Simulation summary

Calculations on Ti4Pt4In2BiSb [I-4] with DFT-PBEsol yield a lowest zone-center optical phonon frequency (negative if imaginary) of 73.04 cm-1. Calculations on rhombohedral MoS2 (+1% strain applied along the [1-100] axis) with LDA+SOC yield an energy relative to the unstrained structure of 1.155 meV per atom and an applied uniaxial stress (σ > 0 for tension) of 2.179 GPa. Calculations on SrLa2HfO6 [R3] with DFT-PBEsol yield a reciprocal of the direction-averaged inverse hole effective mass of 2.069 mₑ, a Hill shear modulus of 48.21 GPa, an E_Hill of 126.3 GPa, an elastic stiffness coefficient c11 of 225.3 GPa and an elastic stiffness coefficient c12 of 121.8 GPa. Calculations on HfZrTiS6 [Cm] (+1.2% strain applied along the [010] axis) with r2SCAN+D3(BJ) yield a maximum first-shell bond length around zirconium of 2.580 Å and a mean ε_trans of -0.212 %. Calculations on wurtzite InN [P63mc] (+3% shear strain between [1-100] and [0001]) with DFT (LDA) (remark: without LO-TO splitting) yield a top zone-centre optical mode of 579 cm-1. When InN (F-43m) is measured, the highest zone-centre phonon is 457 cm⁻¹ (film, Raman scattering). With hybrid DFT (HSE06), we obtain for Ti3TaIn2 [P4/mmm] (under 2.5 GPa pressure) a density of electronic states g(E) within roughly 0.2 eV on either side of the Fermi level of 0.331 states/eV per atom. With DFT-PBEsol, we obtain for Li2SnO3 [Cmmm] a volume per atom of 10.4 Å³ per atom. Calculations on Mn3Sn [Pm-3m] with HISS (remark: not the ground state) yield a net spin moment of 3.38 μB/atom.